PtZnO3 (No. 63)
functional: SevenNet-l3i5 (machine-learned potential)
remark: without LO-TO splitting
top optical phonon: 656 cm-1

IrRh (P4/mmm), -0.75% biaxial strain in the (001) plane
functional: vdW-DF-cx
lowest optical phonon at the zone centre (negative if imaginary): 173.8 cm⁻¹

W2GeSi3 (Amm2)
functional: PBEsol
lattice constant a: 4.569 Å
lattice constant b: 4.569 Å
lattice constant c: 7.910 Å
density: 10.55 g/cm³
mean distance to the nearest neighbour: 2.609 Å
shortest distance from Si to its first shell of neighbours: 2.588 Å

Ti2Na2Sb2O (No. 139), (110) in-plane biaxial strain of +3.6%, no out-of-plane cell relaxation
functional: PBE
density of states within about 0.2 eV of the Fermi level: 0.512 states/eV per atom
spin polarisation near the Fermi level: -4.67 %
largest spin moment on one atom: 0.224 μB
energy relative to the unstrained cell: 15.67 meV/atom
mean in-plane stress, positive in tension: 3.251 GPa

GeSiC2 (No. 115), under biaxial strain of -2.25% in the (001) plane
functional: GW (G0W0@LDA)
theoretical band gap: 2.2 eV

Mg2SnGeO6 (R3), +2% biaxial strain in the (11-20) plane
functional: HSE06@PBE
theoretical smallest direct gap: 3.578 eV

BiSb3Te6, 2D form
functional: PBE
electron affinity: 3.9 eV

NiCu7 (Fm-3m)
functional: PET-OMat-S (machine-learned potential)
energy of formation: 0.0 eV/atom

MnAs (No. 225)
functional: LDA
volume: 15 Å³/atom
experiment: MnAs (Pnma): volume 16.73 Å³/atom (diffraction)

MoW3S4Se4 (No. 156), under biaxial strain of -1% in the (0001) plane
functional: GFN1-xTB (tight binding)
mean electron mass: 1.10 m_e

Ru11Mo (No. 155), +1% [1-100] uniaxial strain
functional: revTPSS
density of states within about 0.4 eV of the Fermi level: 0.899 states/eV per atom

ZrSiC2 (No. 186)
functional: PBEsol
lattice constant a: 3.354 Å
lattice constant c: 10.82 Å
density: 4.515 g/cm³
mean distance to the nearest neighbour: 1.950 Å

GeTiO4 (No. 109), cell parameters taken from GeSiO4
functional: PBE
mean distance to the nearest neighbour: 1.843 Å
mean distance from the Ti site to its 6 nearest neighbours: 1.886 Å

CoCu2KF7 (No. 15)
functional: r2SCAN
largest spin moment on one atom: 2.780 μB

HfZrTiN3 (P3m1), +1.6% biaxial strain in the (0001) plane
functional: MACE-MPA-0 (machine-learned potential)
volume: 11 Å³/atom

Ta2CaO6 (No. 225)
functional: HSE06
theoretical band gap: 3.5 eV
experiment: Ta2CaO6 (phase not stated): band gap 4.0 eV

SiGe (No. 44)
functional: Tersoff (force field)
volume: 21 Å³/atom

BiNaTe2 (No. 156), cell parameters taken from CuBiTe2
functional: PBE
theoretical band gap: 0.2 eV

Ga5P2As3 (No. 160)
functional: PET-OMAD-S+D3(BJ) (machine-learned potential)
volume: 21 Å³/atom

HfTi3VN5 (Cm)
functional: MACE-MPA-0 (machine-learned potential)
bulk modulus: 244 GPa

pyrochlore Ta2Pb2O7, at a pressure of 3 GPa
functional: PBE
mean electron mass: 1.02 m_e

Pd2La (No. 191), under biaxial strain of +1% in the (0001) plane
functional: r2SCAN
density of states within about 0.2 eV of the Fermi level: 0.515 states/eV per atom
mean Fermi velocity: 4.730 10⁵ m/s

V2SrAs2 (No. 164)
functional: MACE-MPA-0 (machine-learned potential)
lowest optical phonon at the zone centre (negative if imaginary): 60.06 cm⁻¹

MnNi2Ge (No. 225), cell parameters taken from Ni2MnSn
functional: r2SCAN
theoretical band gap: 0.0 eV